Simulation summary

InGa2AuSb4 (Pm) | PET-MAD-S 1.6 (machine-learned potential) | volume: 30 A^3/atom
Sn4Cu3Au (P2/m, No. 10), indium-on-tin substitution (In_Sn) (next to 2 Au and 4 Cu), 1 in 16 | DFT (r2SCAN) (remark: doubtful: it includes the strain energy of another functional's geometry) | substitutional energy: -0.2 eV
KY2CuS4 (Cmcm) | DFT (PBEsol) | a-axis lattice constant: 3.900 Å | length of lattice vector b: 13.32 Å | unit-cell parameter c: 13.52 Å | mass per unit volume: 3.866 g cm⁻³ | average nearest-neighbor distance: 2.552 Å | mean separation ⟨d⟩ between potassium and its 6 closest neighbors: 3.143 Å; vs measured: a = 3.947, b = 13.345, c = 13.668 Å (153 K, X-ray diffraction, on the paper's own axes)
Na3Bi (Fm-3m), (110) surface, 8.1 Å film | DFT (PBE) (remark: doubtful: it includes the strain energy of another functional's geometry) | surface energy σ: 0.4 J/m²
zinc-blende InP (F-43m, No. 216), (1 1 0) slab, 12.4 Å film | Vashishta (force field) | surface energy σ: 0.6 J/m²; vs measured: surface energy = 0.86 J/m² (single crystal, (110) face, indentation bend fracture)
V2CP MAX phase (P63/mmc), (11-20) surface, 6.1 Å film | DFT (PBEsol) | DOS within ~0.2 eV of EF: 0.840 states/eV per atom
Al2NiRu (P4/mmm, No. 123), (1 1 0) slab, 8.4 Å film | DFT (PBE) | work function Φ: 4.8 eV
PbSiC2 (P3m1, No. 156) | DFT (PBE) | calculated Eg^dir: 0.293 eV